Calculated properties

PET-MAD-S 1.6 (machine-learned potential) predicts that CuGaAsBr in I212121 has a VRH shear modulus G of 21.48 GPa and a Hill-averaged Young's modulus of 55.65 GPa. MACE-MPA-0 (machine-learned potential) predicts that HfZrWN3 in P3m1 has a VRH shear modulus G of 99.24 GPa, a Hill-averaged Young's modulus of 265.0 GPa, an elastic stiffness c11 of 410.6 GPa, an elastic stiffness c12 of 208.1 GPa, an elastic stiffness c13 of 206.4 GPa and an elastic stiffness c33 of 351.9 GPa. In experiments on Lu2Si2O7 (C2/m), the Young's modulus is 198 GPa (beta (type C), ceramic, 300 K, nanoindentation). SevenNet-l3i5 (machine-learned potential) predicts that β-Lu2Si2O7 has a VRH shear modulus G of 66.58 GPa, a Hill-averaged Young's modulus of 174.3 GPa, a Poisson's ratio (Hill) of 0.309, a v_L (polycrystal) of 6.251 km/s, a v_t (polycrystal) of 3.288 km/s and a Debye temperature Θ_D from the average sound velocity of 469.2 K. MACE-MPA-0 (machine-learned potential) predicts that Cu3Au-type Pd3Mn has a VRH shear modulus G of 56.24 GPa, a Hill-averaged Young's modulus of 148.9 GPa, an elastic stiffness c11 of 183.7 GPa, an elastic stiffness c12 of 119.9 GPa, an elastic stiffness c44 of 82.19 GPa and a Poisson's ratio (Hill) of 0.324. SevenNet-0 (machine-learned potential) predicts that ZnIn4SnN6 in Cm has a VRH shear modulus G of 51.53 GPa and a Hill-averaged Young's modulus of 135.3 GPa. GGA-PBE predicts that ordered Ga0.5Al0.5As in P3m1 has a VRH shear modulus G of 39.34 GPa, a Hill-averaged Young's modulus of 97.83 GPa, an elastic stiffness c11 of 121.4 GPa, an elastic stiffness c12 of 40.55 GPa and an elastic stiffness c13 of 27.45 GPa. MACE-MPA-0 (machine-learned potential) gives Zr2HfCN2 in I4/mmm a VRH shear modulus G of 167.2 GPa, a Hill-averaged Young's modulus of 414.6 GPa, an elastic stiffness c11 of 492.8 GPa, an elastic stiffness c12 of 190.3 GPa, an elastic stiffness c13 of 127.1 GPa and an elastic stiffness c33 of 516.8 GPa. GGA-PBEsol predicts that GaAlBi2 in R3m (on the lattice of GaAlSb2) has a VRH shear modulus G of 22.31 GPa, a Hill-averaged Young's modulus of 60.11 GPa, an elastic stiffness c11 of 100.6 GPa, an elastic stiffness c12 of 51.24 GPa, an elastic stiffness c13 of 44.97 GPa and an elastic stiffness c33 of 106.2 GPa. EAM (force field) gives Fe2Au3Ni3 in Pmmm a VRH shear modulus G of 30.58 GPa and a Hill-averaged Young's modulus of 85.34 GPa. PBE+D3(BJ) gives ordered Cs0.5Rb0.5I in P4/mmm a VRH shear modulus G of 7.88 GPa, a Hill-averaged Young's modulus of 19.58 GPa, an elastic stiffness c11 of 22.66 GPa, an elastic stiffness c12 of 9.72 GPa and an elastic stiffness c13 of 5.74 GPa. PET-OMat-S+D3(BJ) (machine-learned potential) gives In6As5N in P31m a VRH shear modulus G of 25.43 GPa, a Hill-averaged Young's modulus of 66.81 GPa, an elastic stiffness c11 of 95.66 GPa, an elastic stiffness c12 of 46.59 GPa, an elastic stiffness c13 of 34.29 GPa and an elastic stiffness c33 of 117.2 GPa. PET-MAD-S 1.6 (machine-learned potential) predicts that ordered Si1.5Ge1.5N4 in R3 has a VRH shear modulus G of 133.4 GPa, a Hill-averaged Young's modulus of 338.5 GPa, an elastic stiffness c11 of 458.4 GPa, an elastic stiffness c12 of 152.3 GPa, an elastic stiffness c13 of 116.9 GPa and an elastic stiffness c33 of 503.5 GPa. EAM (force field) gives CuCoNi in I4mm a VRH shear modulus G of 70.79 GPa, a Hill-averaged Young's modulus of 184.6 GPa, an elastic stiffness c11 of 278.9 GPa, an elastic stiffness c12 of 64.75 GPa, an elastic stiffness c13 of 129.8 GPa and an elastic stiffness c33 of 207.6 GPa. GGA-PBEsol gives pyrochlore Lu2Sn2O7 a VRH shear modulus G of 98.52 GPa, a Hill-averaged Young's modulus of 250.7 GPa, an elastic stiffness c11 of 336.1 GPa, an elastic stiffness c12 of 107.2 GPa and an elastic stiffness c44 of 89.13 GPa. PET-MAD-S 1.6 (machine-learned potential) gives SnWO5 in Pc a VRH shear modulus G of 47.26 GPa and a Hill-averaged Young's modulus of 121.2 GPa. MACE-MPA-0+D3(BJ) (machine-learned potential) gives FeOCl-type ZrNCl a VRH shear modulus G of 24.74 GPa, a Hill-averaged Young's modulus of 60.16 GPa and a Poisson's ratio (Hill) of 0.216.